Simulation summary

Crystal & Space group & Case & Theory & Remark & Result & experimental value \\
\hline
orthorhombic In$_8$P$_3$As$_5$ & Amm2, #38 & Amm2 ordering, 42% unlike pairs & DFT (PBEsol) & - & calculated band gap 0.0 eV & - \\
hcp Ru & P63/mmc & at 8 GPa & EAM (force field) & - & lowest optical phonon frequency at Γ (imaginary shown as negative) 146.9 1/cm & - \\
rutile tungsten(IV) oxide & P4$_2$/mnm, #136 & - & DFT (PBE) & - & V/N 11 Å³/atom & WO2 (P21/c): volume 11.09 Å³/atom (diffraction) \\
PbC3O8 & Cmmm & - & MACE-MPA-0 (machine-learned potential) & - & V/N 10 Å³/atom & - \\
monoclinic Fe$_2$Pt$_2$PdNi & Cm, #8 & uniaxial [100] strain of +2.4% & PET-OMat-S (machine-learned potential) & - & total energy per atom referenced to zero strain 5.248 meV per atom; σ$_{uniaxial}$ (tensile > 0) 5.249 GPa & - \\
orthorhombic SnHg$_2$Zn$_2$S$_5$ & Imm2, #44 & - & revTPSS & - & effective mass of electrons 0.33 m₀ & - \\
Ca3NiReSe7 & I4mm & at 4.5 GPa & PET-OMAD-S (machine-learned potential) & - & V/N 21 Å³/atom & - \\
TaWAl & P-6m2 & - & PW91 & - & D(E$_F$) 0.618 states/eV per atom; average electron speed at the Fermi level 4.751 10⁵ m/s & - \\
cubic ZnTe (zinc telluride) & F$\bar{4}$3m, #216 & - & DFT (PBE) & - & V/N 29 Å³/atom & volume 28.08 Å³/atom (diffraction) \\
InBr (indium monobromide) & - & two-dimensional crystal & DFT-LDA & - & calculated band gap 2.3 eV & - \\
rhombohedral VCoNiSi$_3$ & R3m, #160 & uniaxial [0001] strain of +2.4% & DFT (PBEsol) & - & V/N 13 Å³/atom & - \\
tetragonal Fe$_2$Co$_3$Ag$_3$ & P4mm, #99 & uniaxial [001] strain of -0.75% & DFT (PBEsol) & - & electronic DOS in a window of about ±0.2 eV centered on the Fermi energy 0.772 states/eV per atom; largest single-site spin moment (m$_{max}$) 2.831 Bohr magnetons & - \\
Ga4AlAs5 & Imm2 & +1.5% uniaxial strain along [010] & r2SCAN meta-GGA & - & calculated band gap 1.1 eV & Al0.2Ga0.8As (alloy, F-43m): band gap 1.76 eV (film, low temperature, -400 mV bias, photocurrent onset) \\
tetragonal Mo$_5$RuAl$_2$ & P$\bar{4}$m2, #115 & +0.8% (110) biaxial strain & DFT (PBEsol) & doubtful & electronic DOS in a window of about ±0.2 eV centered on the Fermi energy 0.600 states/eV per atom & - \\
monoclinic YGaAlN$_3$ & Cc, #9 & - & DFT (PBE) & - & density ρ 4.810 g/cm³; average nearest-neighbor distance 1.973 Å & - \\
Sc6AlN7 & R-3m & - & PET-OMAD-S (machine-learned potential) & - & V/N 11 Å³/atom & - \\